DFT results

LDA run on CdO (space group P3221), on the lattice of HgO finished: computed E_gap = 0.00 eV [experiment: unstrained CdO (Fm-3m): optical gap 2.1 eV (mostly optical values, may exceed electronic gap)]
optB86b-vdW run on Tl2S (space group P-3m1) (remark: doubtful: it relaxed to a cell whose proportions differ from the given one's by over 8%) finished: computed E_gap = 0.00 eV [experiment: Tl2S (R-3): band gap 1.2 eV]
RS-DDH run on orthorhombic InScYN3 (space group Imm2), (001) biaxial strain, ε_∥ = -1.5%, ε_⊥ = 0 finished: computed E_gap = 1.97 eV
r²SCAN+SOC run on tetragonal InZnSc2 (space group P4/mmm), [100], [001] shear strain component = +4.5% finished: computed E_gap = 0.00 eV
BEEF-vdW run on IrAuIn2 (space group Fm-3m) finished: computed E_gap = 0.00 eV
r²SCAN+SOC run on hexagonal Rh3ScB2 (space group P6/mmm) finished: computed E_gap = 0.00 eV
HSE06 run on Ca2PdZnP2 (space group P-6m2) finished: computed E_gap = 0.00 eV
BEEF-vdW run on orthorhombic AgAu (space group Pmma) finished: computed E_gap = 0.00 eV
TPSS run on monoclinic AlLaSe2 (space group P21/m) finished: computed E_gap = 0.81 eV
HSE06 run on hexagonal GaNbTiC (space group P63mc) finished: computed E_gap = 0.00 eV
GW (G0W0@r²SCAN) run on monoclinic Ge2SSe3 (space group Cm), (001) biaxial strain, ε = -2.4% finished: computed E_gap = 2.57 eV
PBE0 run on trigonal Zn4Hg2Se3Te3 (space group P3m1) finished: computed E_gap = 0.84 eV
HISS run on ScSnIO6 (space group P312), -1.2% biaxial strain in the (0001) plane finished: computed E_gap = 2.65 eV
HSE06 run on orthorhombic Al3InN4 (space group Amm2) finished: computed E_gap = 3.17 eV
HSE06 run on KTlSeS (space group Ima2), +0.75% uniaxial strain along [010] finished: computed E_gap = 2.12 eV
DD-RSH-CAM run on monoclinic In4Se5S (space group Pm), lattice fixed to that of Sc4Se5S finished: computed E_gap = 1.42 eV
r²SCAN+SOC run on hexagonal ZnSc2C (space group P63/mmc) finished: computed E_gap = 0.00 eV
HSE12 run on hexagonal FeVP (space group P63/mmc) finished: computed E_gap = 0.00 eV
HSE06 run on monoclinic TiSnO3 (space group P21/m), (010) biaxial strain, ε_∥ = +2.4%, ε_⊥ = 0 finished: computed E_gap = 3.26 eV [experiment: unstrained TiSnO3 (R-3): band gap 1.82 eV (powder, diffuse reflectance)]
SCAN run on ω-Nb (space group P6/mmm) finished: computed E_gap = 0.00 eV [experiment: Nb (Im-3m): band gap 0 eV (a metal, no gap)]
rVV10 run on rhombohedral BiRbSTe (space group R3m), lattice fixed to that of CsBiSTe finished: computed E_gap = 1.29 eV
HSE06 run on corundum V2O3 (remark: doubtful: it relaxed to a cell whose proportions differ from the given one's by over 8%) finished: computed E_gap = 1.10 eV [experiment: V2O3 (phase not stated): band gap 0.66 eV (low-temperature insulating phase)]
AM05 run on LiCl (space group P63/mmc) finished: computed E_gap = 5.69 eV [experiment: LiCl (rock salt, Fm-3m): band gap 9.4 eV (mostly low-temperature values)]
HISS run on CoIrPt4 (space group C2/m) finished: computed E_gap = 0.00 eV
GW (G0W0@r²SCAN) run on rhombohedral FeLiF6 (space group R-3), [0001], [11-20] shear strain component = +5.4% finished: computed E_gap = 5.44 eV
HSE06 run on tetragonal BaSr3S4 (space group P4/mmm) finished: computed E_gap = 3.30 eV
HSE06 run on La2YCd (space group P4/mmm) finished: computed E_gap = 0.00 eV
M08-SO run on orthorhombic Zn3MgO4 (space group Amm2) finished: computed E_gap = 5.61 eV [experiment: Zn3MgO4 (alloy, P63mc): band gap 3.83 eV (film, optical absorption)]
HSE06 run on monoclinic Zn4Be2S2TeSe3 (space group C2) finished: computed E_gap = 2.78 eV
revTPSS run on monoclinic Mo2NbHf (space group Pm) finished: computed E_gap = 0.00 eV
TPSSh run on tetragonal Tl2CuAgS4 (space group I-42m), (001) biaxial strain, ε_∥ = +3.6%, ε_⊥ = 0 finished: computed E_gap = 0.22 eV
r²SCANh run on monoclinic InZnAgSe3 (space group Cm) finished: computed E_gap = 0.97 eV